ZrTi3Sb4 (P-3m1)
functional: r²SCAN
calculated E_gap: 0.00 eV

TaI3Br2 (P-62c)
functional: optB86b-vdW
D_calc: 4.76 g/cm^3

AgFeO(SO4) (C2/c)
functional: r²SCAN
atomic volume: 11.9 A^3/atom

Na4Cu2Hg5S8 (C2/m)
functional: r²SCAN
total magnetic moment per atom: 0.00 μB per atom

HoRhSn (P-62m)
functional: PBE
remark: 4f levels left out
calculated E_gap: 0.00 eV

TaSn2 (Fddd)
functional: PBE
D_calc: 10.18 g/cm^3
energy relative to competing phases: 1 meV per atom
cohesive energy E_c: 4.84 eV/atom
electronic DOS g(E_F): 0.56 per eV per atom

cadmium oxide (P6_3/mmc)
functional: r2SCAN+rVV10
calculated E_gap: 0.12 eV
expt.: CdO (Fm-3m): optical gap = 2.3 eV

LiLaSnP2 (P2_1/m)
functional: r²SCAN
formation enthalpy: -0.93 eV/atom

Zr2TiAl2Si4 (Cmcm)
functional: PBE
D_calc: 4.42 g/cm^3
energy relative to competing phases: 50 meV per atom
cohesive energy E_c: 5.33 eV/atom
electronic DOS g(E_F): 0.41 per eV per atom

NaMn4O8 (C2/m)
functional: r²SCAN
remark: the magnetic order is undecided
max. atomic moment: 3.19 Bohr magnetons
magnetization: 0.36 T
magnetic energy difference ΔE = E_other − E_FM (lowest-energy other order): -36.2 meV per magnetic atom

LiTi3O5 (Cm), compare: mixture
functional: RPBE
E_g (RPBE): 0.00 eV

aluminum tetraoxycarbide (Cmc2_1)
functional: r²SCAN
formation enthalpy: -2.51 eV/atom
expt.: formation enthalpy = -2303 kJ/mol, or -2.652 eV/atom (powder, 298.15 K, vapour pressure measurements)